Simulation summary

Formula; Symmetry; Case; observed; Theory; Remark; Result
hexagonal Sc₃Pd₂Al₄; No. 174; -; -; PBEsol; without LO-TO splitting; highest optical phonon frequency at Γ 331 1/cm
Cs2UO4; I4/mmm; +2.25% biaxial strain in the (001) plane; unstrained Cs2UO4 (I4/mmm): a = 4.392, c = 14.833 Å (ceramic, 298 K, spark plasma sintered sample, powder XRD), density 6.59 g/cm³ (ceramic, 298 K, theoretical density from X-ray lattice parameters, spark plasma sintered sample, powder XRD); r2SCAN; -; "unit cell dimension a 4.502 Å; lattice parameter c 14.73 Å; ρ 6.317 g cm⁻³; ⟨dNN⟩ 2.368 Å; longest Cs–X distance (X = first-shell neighbor) 3.210 Å; strain along the (001) plane normal -1.662 %"
tetragonal SrPtGa₂Si; No. 107; at 7.5 GPa; -; SCAN; -; density of states N(E) averaged over approximately EF ± 0.2 eV 0.355 states/eV per atom
rock-salt ErP; -; biaxial ε∥ = +3.6%, (110) plane; -; PBEsol; not the ground state; atomic volume 22 Å3/atom
tetragonal ReNi₅Al; No. 123; constrained to the MnNi₅Al lattice; -; PBEsol; -; "⟨dNN⟩ 2.408 Å; average nearest-neighbor distance at the 12-coordinate Re site 2.472 Å"
L12 Fe₃Ga; -; +0.75% uniaxial strain parallel to [111]; -; HISS; doubtful: the cells may be in different spin or electronic states, so their differences needn't come from the stated change; total magnetic moment per atom 2.0 μ_B/atom
orthorhombic MgPbSeTe; No. 25; constrained to the MgHgSeTe lattice; -; PBEsol; -; "⟨dNN⟩ 2.601 Å; average nearest-neighbor distance at the 4-coordinate Pb site 2.884 Å"
tetragonal Sn₄HgSeTe₄; No. 107; strained +3% in shear between [110] and [001]; -; r2SCAN; -; calculated Eg 0.0 eV
C32H30O8S2; P-1; at 1 GPa; -; vdW-DF-cx; doubtful: the result may have an error that comes from the set-up or the analysis; conduction-band effective mass 4.20 m_0
MgGe2O5; P-1; -; -; PBEsol; -; static relative permittivity 13
Cu3PSe4; I-42m; -; Cu3PSe4 (Pmn21): band gap 1.35 eV (optical band gap); HSE06; -; "calculated minimum direct band gap 1.301 eV; hole conductivity effective mass (directional harmonic mean) 0.310 m_0"
hexagonal CaAg₂Al; No. 194; -; -; PET-OMAD-S (machine-learned potential); -; atomic volume 21 Å3/atom